CHGNet 0.3.0 (machine-learned potential) run on cubic Mn2CoIn (F-43m) (remark: not the ground state) finished: V/N = 14 Å3/atom
HSE run on orthorhombic Sn2Pb3Si3 (Cmm2) finished: V/N = 31 Å3/atom
BLYP run on hexagonal BaPdO3 (P6_3mc), [11-20] axis strained uniaxially by +1.2% finished: V/N = 17 Å3/atom
GGA-PBEsol run on wurtzite cadmium telluride finished: V/N = 34 Å3/atom [experimental value: CdTe (F-43m): volume = 34.01 Å³/atom (diffraction)]
PBE0+SOC run on orthorhombic CsCuSe (Cmcm), [100] axis strained uniaxially by -1.2% finished: V/N = 37 Å3/atom
HSE run on tetragonal SrNb2Au2 (I4/mmm) finished: V/N = 22 Å3/atom
GGA-PBEsol run on trigonal In2PAs (P3m1) finished: V/N = 27 Å3/atom
PET-OMAD-S (machine-learned potential) run on orthorhombic Zn3Ag (Cmmm) finished: V/N = 15 Å3/atom
r²SCAN run on orthorhombic copper germanium selenide (Imm2) finished: V/N = 22 Å3/atom [experimental value: Cu2GeSe3 (Cc): volume = 21.48 Å³/atom (293 K, diffraction)]
GGA-PBEsol run on orthorhombic Zn3Se2Te (C222) finished: V/N = 24 Å3/atom
MACE-MPA-0 (machine-learned potential) run on orthorhombic Ag2SO4 (Fddd) finished: V/N = 15 Å3/atom [experimental value: volume = 13.40 Å³/atom (diffraction)]
PET-OMat-S (machine-learned potential) run on tetragonal In2B3N5 (I-4m2), at a pressure of 2 GPa finished: V/N = 9 Å3/atom
r²SCAN run on rhombohedral Ba2CuZn (R3m), at a pressure of 4.5 GPa finished: V/N = 28 Å3/atom
OFR2 run on orthorhombic SnGe5C2 (Cmm2), at a pressure of 8 GPa finished: V/N = 17 Å3/atom
r²SCAN run on rhombohedral YAl3O6 (R3), [0001] axis strained uniaxially by +0.75% finished: V/N = 10 Å3/atom
HSE run on tetragonal Ti4WCo3 (P4/mmm) finished: V/N = 14 Å3/atom
GGA-PBEsol run on Ga5Al3P8 (P3m1) finished: V/N = 20 Å3/atom
GGA-PBEsol run on tetragonal ReAlGe (P4/nmm) finished: V/N = 14 Å3/atom
DFT-LDA run on cubic Sc6Ga2C (Fm-3m) finished: V/N = 18 Å3/atom
LAK run on rhombohedral HgMg3TeSe3 (R3m) finished: V/N = 30 Å3/atom
PBEsol+D3 run on Cs2SrZnBi2 (P-4m2) finished: V/N = 40 Å3/atom
PBEsol+U run on TmBi2O4Br (P4/mmm), -1.5% biaxial strain in the (001) plane finished: V/N = 17 Å3/atom [experimental value: unstrained TmBi2O4Br (P4/mmm): volume = 16.95 Å³/atom (diffraction)]
HSE run on D019 Ni3Sn finished: V/N = 12 Å3/atom [experimental value: volume = 12.89 Å³/atom (diffraction)]
rev-vdW-DF2 run on Zn3GaAlO6 (R3m) finished: V/N = 11 Å3/atom
GGA-PBEsol run on cubic Ca6SnO8 (Fm-3m) finished: V/N = 14 Å3/atom
PET-OMAD-S (machine-learned potential) run on CaSnO3 (Cmcm) finished: V/N = 12 Å3/atom [experimental value: CaSnO3 (Pm-3m): volume = 10.97 Å³/atom (diffraction)]
optB88-vdW run on orthorhombic K2NaLiTeSe (I2_12_12_1) finished: V/N = 30 Å3/atom
r²SCAN run on KRb3Sr4Bi4 (I4mm) finished: V/N = 48 Å3/atom
MS-B86bl run on hexagonal zirconium monophosphide (P6_3/mmc) finished: V/N = 19 Å3/atom [experimental value: ZrP (Fm-3m): volume = 18.30 Å³/atom (diffraction)]
r²SCAN run on Na2O (Fm-3m) finished: V/N = 14 Å3/atom [experimental value: volume = 14.25 Å³/atom (diffraction)]
PET-OMat-S (machine-learned potential) run on tetragonal BaCuInSi2 (I-4m2) finished: V/N = 22 Å3/atom
r²SCAN run on hexagonal Mg5In (P-62m) finished: V/N = 22 Å3/atom